Simulation summary

[PBE] K2NaGaP2 in Ibam, +1.5% uniaxial strain parallel to [010]: lattice parameter a = 6.613 Å, lattice constant b = 14.85 Å, unit cell dimension c = 6.415 Å, ρ = 2.455 g/cm^3, avg. NN distance r_NN = 2.804 Å, shortest P nearest-neighbour distance = 2.483 Å; vs lab value: K2NaGaP2 (Ibam): a = 6.613, b = 14.49, c = 6.401 Å (diffraction, on the paper's own axes); unstrained K2NaGaP2 (orthorhombic, Ibam): density = 2.521 g/cm³ (X-ray density)
[PBEsol] ordered InP0.5As0.5 in P-4m2, +1.5% uniaxial strain parallel to [001]: lattice parameter a = 4.213 Å, unit cell dimension c = 6.063 Å, ρ = 5.176 g/cm^3, avg. NN distance r_NN = 2.581 Å, shortest In nearest-neighbour distance = 2.566 Å, longest In–X distance (X = first-shell neighbor) = 2.625 Å
[PBEsol] Ni3Ge2 in P-6m2: lattice parameter a = 3.874 Å, unit cell dimension c = 4.872 Å, ρ = 8.427 g/cm^3, avg. NN distance r_NN = 2.338 Å
[PBEsol] WTi4C5 in R-3m: lattice parameter a = 3.038 Å, unit cell dimension c = 37.39 Å, ρ = 7.256 g/cm^3, avg. NN distance r_NN = 2.145 Å